formula, space group, system, functional, atomic volume [A^3/atom], measured
InGaPAs, R3m, -, DFT-PBE, 25.6, -
GaAlIn2Sb3As, Amm2, -, AM05, 30.1, -
hexagonal GeO2, -, -, PET-OMAD-S+D3(BJ) (machine-learned potential), 13.1, volume 13.53 Å³/atom (diffraction)
Zr3Si, P4_2/n, -, DFT-PBEsol, 20.0, -
V2Ti3CN4, R-3m, -1.2% [11-20] uniaxial strain, MACE-MPA-0 (machine-learned potential), 9.3, -
NbMo3S8, P-6m2, -, PBE+D3(BJ), 17.6, -
NiAs-type MoN, -, -3% [0001] uniaxial strain, DFT (LDA), 9.5, unstrained MoN (P63mc): volume 10.01 Å³/atom (diffraction)
WNbTa2C4, P-6m2, "(0001) biaxial strain, ε = -3%", DFT-PBE, 10.7, -
PtAg, P-6m2, -, BLYP, 17.7, -
ordered WS1.5Se0.5, P-6m2, ordered P-6m2 structure with 15% unlike-atom pairs, MACE-MPA-0+D3(BJ) (machine-learned potential), 18.6, -
SnSi5, P31m, -, DFT-PBE, 22.7, -
GeZr2O6, Immm, -, DFT-r2SCAN, 10.4, -
PdTe2, Pbca, pressurized to 1 GPa, PET-MAD-S 1.6 (machine-learned potential), 24.9, "PdTe2 (P-3m1) at ambient pressure: volume 23.90 Å³/atom (113 K, diffraction)"
Zn2HgCdS4, P1, ordered P1 structure with 54% unlike-atom pairs, PET-OMat-S (machine-learned potential), 23.2, -
Mo2N, R-3m, -0.75% biaxial strain in the (0001) plane, PET-OMat-S (machine-learned potential), 12.0, unstrained Mo2N (I41/amd): volume 11.76 Å³/atom (diffraction)
Sn2KCl5, I4/mcm, -, PET-OMAD-S (machine-learned potential), 26.5, -
ZnGaInO4, R3m, -, DFT-r2SCAN, 11.6, -
NiWTi2Si4, Pm, "(001) biaxial strain, ε = -2.4%", PET-OMat-S (machine-learned potential), 13.8, -
LaAgNCl, R3m, "(0001) biaxial strain, ε = +1%", DFT (LDA), 19.4, -
Pt2Ge, Pnma, -, DFT-PBEsol, 15.3, -
VNb4C2N3, P-6m2, -1.5% [11-20] uniaxial strain, PET-MAD-S 1.6 (machine-learned potential), 10.6, -
ordered Ge0.3Si0.7, Imm2, "(001) biaxial strain, ε = -1.5%", GFN1-xTB (tight binding), 22.4, -
ordered Sn0.5Si0.125Ge0.375, Cm, "(001) biaxial strain, ε = +1.5%", optB88-vdW, 30.7, -
GaBNP, P3m1, -, DFT-r2SCAN, 11.8, -